Simulation summary

GGA-PBE predicts that C substituting for N (next to 2 In, 3 Sc and 1 Y) in YSc2InN4 (I-4m2) (1 in 16) has a lattice constant a of 4.683 Å, a unit cell dimension c of 9.384 Å, a mean distance between the dopant and its 6 nearest neighbours of 2.348 Å and a volume change per atom of 0.679 %. PBE+D3(BJ) gives trigonal tellurium (P3_221) a lattice constant a of 4.296 Å and a unit cell dimension c of 5.960 Å. In experiments on it, a = 4.457, c = 5.927 Å (trigonal (A8)). GGA-PBE predicts that tantalum at the germanium position (Ta(Ge)) (next to 2 S and 4 Se) in a sheet of GeSSe (substitution level 1/16) has a lattice constant a of 3.581 Å, a b-axis lattice constant of 6.111 Å, a thickness between the outermost atoms of 3.496 Å, a mean distance between the dopant and its 6 nearest neighbours of 2.565 Å and a ΔA_atom/A_atom of 1.033 %. PBE+D3(BJ) gives silicon at the gallium position (Si(Ga)) (next to 1 Ga and 3 Te) in Ga3InSe2Te2 (P3m1) (8.33% Si-doped) a lattice constant a of 3.997 Å, a unit cell dimension c of 16.29 Å, a mean distance between the dopant and its 4 nearest neighbours of 2.565 Å and a volume change per atom of -0.481 %. GGA-PBE predicts that AlGaO3 (R3c) has a lattice constant a of 4.937 Å and a unit cell dimension c of 13.34 Å. PBE+D3(BJ) predicts that tin at the titanium position (Sn(Ti)) (site 2 of 2) in LiS6Ti3 (P-3m1) (substitution level 1/9) has a lattice constant a of 3.431 Å, a unit cell dimension c of 17.08 Å, a mean distance between the dopant and its 6 nearest neighbours of 2.575 Å and a volume change per atom of 3.677 %. r²SCAN predicts that nitrogen at the oxygen position (N(O)) (next to 1 Cr and 2 Nb) in chromium niobate (I-4m2) (12.5% N-doped) has a lattice constant a of 3.835 Å, a unit cell dimension c of 9.700 Å, a mean distance between the dopant and its 3 nearest neighbours of 1.934 Å and a volume change per atom of -0.869 %. GGA-PBE gives manganese at the iron position (Mn(Fe)) (next to 2 Co, 4 Fe and 6 Ni) in CoFe2Ni2 (Cm) (7.14% Mn-doped) a lattice constant a of 8.366 Å, a b-axis lattice constant of 2.509 Å, a unit cell dimension c of 6.200 Å, a mean distance between the dopant and its 12 nearest neighbours of 2.551 Å and a volume change per atom of 0.304 %. PBE+D3(BJ) gives antimony at the selenium position (Sb(Se)) (site 3 of 3) in Hf2S3Se3Zr (P3m1) (substitution level 1/12) a lattice constant a of 3.661 Å, a unit cell dimension c of 17.87 Å, a mean distance between the dopant and its 3 nearest neighbours of 2.944 Å and a volume change per atom of 0.234 %. r²SCAN gives aluminum at the silicon position (Al(Si)) (site 3 of 8) in Hf3Pd2Si8Zr3 (Pm) (12.5% Al-doped) a lattice constant a of 6.725 Å, a b-axis lattice constant of 3.804 Å, a unit cell dimension c of 10.47 Å and a volume change per atom of 0.750 %. GGA-PBE gives Ca3PbF8 (Pm-3m) a lattice constant a of 5.644 Å. GGA-PBE gives BaMg2N2 (P2/m) a lattice constant a of 4.518 Å, a b-axis lattice constant of 3.454 Å, a unit cell dimension c of 6.314 Å, a density ρ of 3.851 g/cc, a ⟨dNN⟩ of 2.207 Å and a conventional-cell β of 110.5 deg. GGA-PBEsol predicts that B2C3Th3 (P2/m) has a lattice constant a of 3.629 Å, a b-axis lattice constant of 3.764 Å, a unit cell dimension c of 9.182 Å, a density ρ of 10.14 g/cc, a ⟨dNN⟩ of 2.059 Å and a conventional-cell β of 100.3 deg. Measurements on it find a = 3.703 Å (single crystal, single-crystal X-ray diffraction, on the paper's own axes) and a density of 9.94 g/cm³ (from unit cell). GGA-PBE gives germanium at the phosphorus position (Ge(P)) in cristobalite-like boron phosphate (substitution level 1/5) a lattice constant a of 4.477 Å, a unit cell dimension c of 6.823 Å, a mean distance between the dopant and its 4 nearest neighbours of 1.760 Å and a volume change per atom of 3.393 %. PBE+D3(BJ) gives Ga3InSSe3 (P3m1) a lattice constant a of 3.793 Å and a unit cell dimension c of 15.93 Å. r²SCAN predicts that Hg substituting for In (site 2 of 3) in In3Al2As5 (R3m) (1 in 12) has a lattice constant a of 4.181 Å, a unit cell dimension c of 51.75 Å, a mean distance between the dopant and its 4 nearest neighbours of 2.611 Å and a volume change per atom of -0.201 %. r²SCAN predicts that Cd substituting for In (next to 1 As and 3 P) in In2AsP (P3m1) (1 in 18) has a lattice constant a of 4.228 Å, a unit cell dimension c of 6.987 Å, a mean distance between the dopant and its 4 nearest neighbours of 2.597 Å and a volume change per atom of -0.155 %. r²SCAN gives lead at the gallium position (Pb(Ga)) in Al2GaInN4 (P-42m) (substitution level 1/4) a lattice constant a of 4.604 Å, a unit cell dimension c of 4.625 Å, a mean distance between the dopant and its 4 nearest neighbours of 2.285 Å and a volume change per atom of 3.557 %. DFT-LDA gives InGa3Sb4 (R3m) a lattice constant a of 4.350 Å and a unit cell dimension c of 42.66 Å. r²SCAN gives Ba3HfO9Sn2 (P4/mmm) a lattice constant a of 4.151 Å and a unit cell dimension c of 12.40 Å. GGA-PBEsol gives zirconium titanate (Pmc2_1) a lattice constant a of 3.853 Å, a b-axis lattice constant of 9.356 Å and a unit cell dimension c of 6.125 Å. r²SCAN predicts that CdSnAs2 (R-3m) has a lattice constant a of 3.997 Å, a unit cell dimension c of 19.80 Å, a density ρ of 6.928 g/cc, a ⟨dNN⟩ of 2.828 Å and a minimum nearest-neighbour distance of 2.819 Å. Measurements on CdSnAs2 (chalcopyrite, I-42d) find a density of 5.72 g/cm³. rev-vdW-DF2 gives Sb4SeTe5 (P-1) a lattice constant a of 4.271 Å, a b-axis lattice constant of 7.392 Å and a unit cell dimension c of 10.37 Å. GGA-PBEsol gives NaSrP (P-62m) a lattice constant a of 7.600 Å, a unit cell dimension c of 4.445 Å, a density ρ of 3.172 g/cc, a ⟨dNN⟩ of 2.987 Å and a mean bond length at the Sr site for 11-fold coordination of 3.353 Å.